Computed values

monoclinic CoMnB₈ (space group P2/m), (001) biaxial strain, ε = +1.5% by DFT-PBE -> total magnetic moment per atom 0.12 Bohr magnetons per atom
GeSi2O6 (space group C222), -1.5% biaxial strain in the (001) plane by DFT-PBEsol -> volume 14.5 Å^3/atom
YRh2Si2 (space group I4/mmm) by revTPSS -> DOS within ~0.2 eV of EF 0.408 states/eV per atom
rhombohedral VHfCN (space group R3m) by MACE-MPA-0 (machine-learned potential) -> volume 10.5 Å^3/atom
rhombohedral Cs₆OBr₄ (space group R-3c), (0001) biaxial strain, ε = +1.6% by DFT-PBE -> volume 46.4 Å^3/atom
tetragonal Ti₂LaLiO₆ (space group P4/mmm) by DFT-PBE (remark: doubtful) -> average electron effective mass 0.64 m_0
rhombohedral ordered Sc₀.₇₅Ga₀.₂₅N (space group R-3m), +2.25% strain along the [11-20] axis, no transverse cell relaxation by DFT-PBEsol (remark: doubtful: the gap is so narrow that the bands may be inverted) -> mh* (harmonic average over directions) 0.565 m_0
hexagonal Al₂Zn₂O₅ (space group P6₃/mmc), pressure: 12 GPa by DFT-PBEsol -> volume change -5.591 %
hexagonal MgSiN₂ (space group P-6m2) by PBE+D3(BJ) -> mass density 2.588 g/cm^3, mean NN distance 1.860 Å, a-axis length 3.221 Å, lattice constant c 5.741 Å, average Mg-site bond length (3 nearest neighbors) 1.860 Å; vs experiment: MgSiN2 (Pna21): density = 3.12 g/cm³ (X-ray density, X-ray powder diffraction)
tetragonal Ni₆FeMn (space group P4/mmm), +3% [001] uniaxial strain by DFT (LDA) -> a-axis length 4.842 Å, lattice constant c 3.559 Å, mass density 9.213 g/cm^3, mean NN distance 2.413 Å, minimum first-shell coordination distance d_min of Ni 2.406 Å, distance from nickel to the furthest atom in its first coordination sphere 2.477 Å
tetragonal ordered Ge₀.₅Si₀.₅O₂ (space group I4₁md) by DFT-PBEsol -> formation energy -2.16 eV atom⁻¹
β-H₂CdO₂ by DFT (LDA) -> volume 9.2 Å^3/atom; vs experiment: H2CdO2 (Cm): volume = 9.85 Å³/atom (diffraction)
rhombohedral Fe₂BiTiO₆ (space group R3) by PET-OMat-S (machine-learned potential) (remark: not the ground state) -> stiffness matrix element C44 23.45 GPa
CrWN2 (space group Pmm2) by MACE-MPA-0 (machine-learned potential) -> volume 9.1 Å^3/atom
h-BN (space group P6₃/mmc) by DFT (LDA) -> stiffness matrix element C33 29.63 GPa, stiffness matrix element C44 4.33 GPa; vs experiment: C33 = 24.5 GPa (hexagonal layered, Brillouin scattering), C44 = 6.2 GPa (hexagonal, Raman spectroscopy)
Ni2GeSi (space group P21/m) by DFT-PBEsol -> mass density 7.239 g/cm^3, mean NN distance 2.293 Å, a-axis length 5.227 Å, b-axis length 3.382 Å, lattice constant c 5.660 Å, β (conventional cell) 90.07 deg